Task: estimate the HSE06 result for NdNiSb in F-43m (remark: 4f levels left out).
Answer: calculated band gap 0.5 eV

Q: What does r2SCAN give for the (100) facet of Lu$_{2}$CdO$_{4}$ in Fd-3m?
A: The ionization energy is 4.9 eV.

Q: What does HSE06+D3 give for MoTe7S16 in R-3m?
A: The density is 4.55 g/cm³ and the energy above competing phases is 176 meV/atom.

Task: estimate the r²SCAN+rVV10 result for GaAl3N4 in Pm.
Answer: density 4.05 g/cm³, energy above competing phases 5 meV/atom and cohesive energy 5.61 eV/atom

Task: estimate the RPBE result for the (107) facet of Co$_{3}$Ni$_{4}$ in I4/mmm.
Answer: adsorption energy of whole N2 in RPBE -0.17 eV

Q: What does HSEsol give for Ba$_{2}$Cu$_{3}$VS$_{6}$ in C2/c?
A: The calculated band gap is 1.6 eV.

Q: What does r2SCAN give for SrNi$_{2}$Cd in Pmma?
A: The shear modulus is 32 GPa and the Young's modulus is 80 GPa.

Q: What does r2SCAN give for Lu$_{4}$N$_{2}$S$_{3}$ in C2/m?
A: The volume is 20 Å³/atom.

Task: estimate the r2SCAN result for ScIn$_{3}$Se$_{6}$ in R3.
Answer: volume 25 Å³/atom

Task: estimate the a hybrid's calculation of manganese's light (HSE06 ΔSCF on r²SCAN+U's structure, scaled to measurement) result for rock-salt MgSe.
Answer: energy of Mn²⁺'s emission 1.961 eV

Q: What does the study of adsorption in HSE06 (starting from r²SCAN+rVV10's structures) give for the (001) facet of LaBi$_{3}$O$_{4}$Br$_{4}$ in C2/m (slab: large)?
A: The adsorption energy of CO by HSE06 is -0.14 eV.

Q: What does r2SCAN give for a dilute V solute in Hf5Si4 in P41212?
A: The heat of solution of V is -0.47 eV, the heat of solution of V at saturation is 0.17 eV and the change of volume by one atom of V is -8.8 Å³.

Task: estimate the r2SCAN result for cubic AgNSc₃ in Pm3̄m.
Answer: net magnetic moment 0.2 μB/atom

Task: estimate the r2SCAN result for the (110) facet of FeRh$_{5}$Al$_{4}$ in P4/mmm.
Answer: work function 4.9 eV

Q: What does r²SCAN+U give for Gd3YV4O16 in C222 (remark: the magnetic order is undecided)?
A: The largest atomic moment is 6.88 μB, the magnetisation is 0.25 T and the lead of parallel spins over the best other order is -1 meV per magnetic atom.

Q: What does r2SCAN give for MgAl$_{6}$O$_{10}$ in Cm?
A: The formation energy is -3.2 eV/atom.

Task: estimate the DD-r²SCANH with spin-orbit coupling result for BaPb$_{3}$O$_{4}$ in P-62c.
Answer: calculated band gap 3.4 eV

Q: What does r²SCAN+U give for Li2Ni3AlO6 in C2?
A: The bulk modulus is 165 GPa.

Task: estimate the r²SCAN, against HSE06's band edges result for Fe on Si's site in NiSi64 in R-3m.
Answer: defect's acceptor level, above the valence-band top 0.82 eV and defect's deepest level, from the nearer band edge 0.08 eV

Task: estimate the r²SCAN, with faces that a learned potential relaxed and DFT didn't result for LaTa$_{2}$Ge$_{2}$ in I4/mmm.
Answer: formation energy of a 5 nm particle, from slabs that a learned potential relaxed and DFT didn't -0.269 eV per atom

Task: estimate the r2SCAN result for the (10-10) facet of Ba$_{5}$Co$_{5}$O$_{14}$ in P-3m1.
Answer: surface energy 0.8 J/m2

Task: estimate the r2SCAN result for Mn$_{6}$SbO$_{12}$ in R-3.
Answer: density 5.40 g/cm³, energy above competing phases 71 meV/atom, cohesive energy 4.86 eV/atom and states at Fermi level 0.19 per eV per atom

Q: What does the study of doping limits (r²SCAN+rVV10, against HSE06's band edges) give for Te$_{4}$O$_{9}$ in R-3?
A: The n-type doping limit below the conduction-band bottom is 0.47 eV and the p-type doping limit above the valence-band top is 1.02 eV.

Task: estimate the TDDFT on the F centre (PBE0, in an embedded cluster) result for CsNaTe in P4/nmm.
Answer: mean energy of the F centre's absorption band by TDDFT 1.94 eV, photon energy of the lowest part of the F centre's band by TDDFT 1.84 eV and splitting of the F centre's band by TDDFT 0.15 eV